Crystal  Symmetry  Theory  Spin-wave exchange stiffness D [meV Å²]  Micromagnetic exchange constant [pJ/m]  observed
cubic Ni4MgSr  F-43m  DFT-r2SCAN  754  5.0  -
cubic PaMgRa2O6  Fm-3m  DFT-r2SCAN  804  2.1  -
Rh2Pt6Cu  C2/m  DFT-r2SCAN  390  3.9  -
ZnRhTeO6  P-31c  DFT-r2SCAN  343  1.4  -
tetragonal AlCr3V4  P4/mmm  DFT-r2SCAN  10800  18  -
orthorhombic iron monoboride  Cmcm  DFT-r2SCAN  407  19  -
rhombohedral Al3AgZr2  R-3m  DFT-r2SCAN  713  4.1  -
SrRuO3  R-3c  DFT-r2SCAN  504  6.6  SrRuO3 (Pnma): spin stiffness 94.2 meV Å² (at 10 K, by inelastic neutron scattering, on coaligned single crystals)
tetragonal Fe2ScBP  I4mm  DFT-r2SCAN  498  16  -
monoclinic Sc3BrCl7  Cm  DFT-r2SCAN  327  0.47  -
rhombohedral CrV3Hf2  R-3m  DFT-r2SCAN  1670  13  -
cubic FeV3  Fm-3m  DFT-r2SCAN  2640  14  -
monoclinic Eu2CN2Br2  C2/m  r2SCAN+U  2.8  0.10  -
trigonal MnLiTeO6  P312  DFT-r2SCAN  520  4.3  -
hexagonal KRb6O4  P63mc  DFT-r2SCAN  369  0.57  -
orthorhombic CoY2Ge  Amm2  DFT-r2SCAN  840  3.4  -